1. tetragonal KLaTi₂O₆ [I4̄2m]: PET-OMat-S (machine-learned potential) average volume per atom 12 Å3/atom
2. cubic CsI [Fm3̄m], biaxially strained by -3% in the (001) plane: DFT (PBEsol) energy difference ΔE with respect to the unstrained lattice 10.13 meV/atom, average in-plane stress (tensile positive) -1.041 GPa
3. orthorhombic YGaAlN₃ [Imm2]: revPBE calculated band gap E_g 1.3 eV
4. rhombohedral InBN₂ [R3̄m]: PET-OMat-S (machine-learned potential) min. optical phonon freq. at Γ (imag. as negative) -537.5 cm^-1
5. GeSc2Se2Te2 [Imm2]: DFT-LDA average volume per atom 25 Å3/atom
6. trigonal ZrSe₂ [P3̄m1]: GFN1-xTB (tight binding) (remark: doubtful: it relaxed to a cell whose proportions differ from the given one's by over 8%) average volume per atom 24 Å3/atom
7. monoclinic In₃AlN₄ [C2/m], [010] axis strained uniaxially by -1%: PET-MAD-S 1.6+D3(BJ) (machine-learned potential) energy difference ΔE with respect to the unstrained lattice 1.076 meV/atom, uniaxial stress (tension positive) -3.158 GPa
8. cubic BaSnO3 [Pm-3m], started as Pmmm: DFT (PBE) (remark: doubtful) longitudinal sound speed in the polycrystalline material 5.911 km s⁻¹, polycrystalline shear wave velocity 3.588 km s⁻¹, Debye temperature Θ_D from the average sound velocity 477.9 K; vs experiment: longitudinal speed of sound = 6150 m/s (cubic, single crystal, 298 K, flux-grown), transverse speed of sound = 3.814 km/s (polycrystal, 95% dense, ultrasonic pulse-echo), Debye temperature = 522 K (ceramic, from elastic constants, 95% dense, ultrasonic pulse-echo)
9. monoclinic TiPtSe₄ [P2/m]: vdW-DF-cx (remark: doubtful) density of electronic states g(E) within roughly 0.2 eV on either side of the Fermi level 0.251 states/eV per atom
10. hexagonal LaAgZn [P6̄m2]: PET-OMat-S (machine-learned potential) formation energy -0.4 eV atom⁻¹
11. orthorhombic ZrSiO₄ [Cmmm]: MACE-MPA-0 (machine-learned potential) formation energy -3.0 eV atom⁻¹; vs experiment: ZrSiO4 (phase not stated): formation enthalpy = -2036 kJ/mol (298 K)
12. CdNi₂Cl₆, atomically thin sheet: PBEsol+U net magnetic moment μ 0.4 Bohr magnetons per atom
13. rhombohedral IrPt [R3̄m]: r²SCAN+rVV10 density of electronic states g(E) within roughly 0.2 eV on either side of the Fermi level 1.251 states/eV per atom, mean Fermi velocity ⟨v_F⟩ 5.047 10⁵ m/s
14. cubic Cs₂TiCl₆ [Fm3̄m], under an applied pressure of 3 GPa: TASK (remark: doubtful) hole effective mass (harmonic mean over directions) 1.609 m_e
15. 1T-CrTe₂ [P3̄m1]: rSCAN density of electronic states g(E) within roughly 0.2 eV on either side of the Fermi level 0.425 states/eV per atom, mean Fermi velocity ⟨v_F⟩ 6.302 10⁵ m/s, spin polarization near the Fermi level 32.09 %, maximum local spin moment 3.008 μ_B
16. defect chalcopyrite HgGa2Se4 [I-4], -1% biaxial strain in the (110) plane: WC calculated band gap E_g 1.0 eV; vs experiment: unstrained HgGa2Se4 (defect chalcopyrite, I-4): band gap = 1.95 eV (298 K)
17. ThCr2Si2-type PrCo₂Si₂, biaxially strained by +1.6% in the (001) plane: CHGNet 0.3.0 (machine-learned potential) energy difference ΔE with respect to the unstrained lattice 2.954 meV/atom, average in-plane stress (tensile positive) 1.785 GPa
18. rhombohedral SnZnSe₂ [R3̄m]: PET-MAD-S 1.6 (machine-learned potential) formation energy -0.5 eV atom⁻¹
19. CdZn3S2Se2 [Cmm2]: DFT (PBE) effective mass of electrons 0.12 m_e
20. rhombohedral CuBiTe₂ [R3̄m], under an applied pressure of 3 GPa: r2SCAN meta-GGA a-axis length 4.168 Å, unit cell dimension c 20.47 Å, mass density 8.534 g/cc, mean nearest-neighbour (NN) spacing 2.879 Å, min. Bi–1NN distance 3.118 Å, maximum distance from Bi to its first-shell neighbors 3.118 Å
21. lithium niobate-type TiFeO₃, biaxially strained by +1.5% in the (0001) plane: DFT-LDA (remark: doubtful) density of electronic states g(E) within roughly 0.2 eV on either side of the Fermi level 0.415 states/eV per atom, spin polarization near the Fermi level -100 %
22. tetragonal CrVO₄ [P4̄2₁m], +2.4% biaxial strain in (100), no Poisson relaxation: DFT (PBE) net magnetic moment μ 0.5 Bohr magnetons per atom
23. double perovskite Ca₂TiSiO₆: r²SCAN+D3(BJ) average volume per atom 10 Å3/atom; vs experiment: volume = 10.17 Å³/atom (diffraction)
24. trigonal Ga₃P₂Sb [P3m1], in the unit cell of In₃P₂Sb: DFT-LDA (remark: doubtful) C13 -2.22 GPa, C33 67.49 GPa, C44 27.54 GPa
25. trigonal VSn₄S₉Se [P3m1], biaxially strained by +1.2% in the (0001) plane: DFT (PBEsol) net magnetic moment μ 0.1 Bohr magnetons per atom
26. cubic Ni₃Zn [Pm3̄m], in the unit cell of Ni₃Si: WC net magnetic moment μ 0.3 Bohr magnetons per atom
27. tetragonal CsLaVO₄ [P4/nmm]: PBE+U maximum local spin moment 1.000 μ_B
28. cubic RbMoIn₂F₆ [Fm3̄m]: r2SCAN meta-GGA calculated band gap E_g 0.6 eV
29. monoclinic GeSiO₄ [C2/m], under an applied pressure of 1.5 GPa: DFT (PBE) hole effective mass (harmonic mean over directions) 1.274 m_e
30. Si2GeSn [P-4m2], +1.5% biaxial strain in the (001) plane: HSE06 hybrid DFT calculated minimum direct energy gap 0.624 eV
31. monoclinic MgCd₂ZnS₄ [Pm], biaxially strained by -1.2% in the (001) plane: DFT-LDA hole effective mass (harmonic mean over directions) 0.433 m_e, energy difference ΔE with respect to the unstrained lattice 1.823 meV/atom, average in-plane stress (tensile positive) -1.107 GPa
32. HfSn2Te3S2Se, sheet, +1% biaxial strain in its plane: r2SCAN meta-GGA work function φ 5.6 eV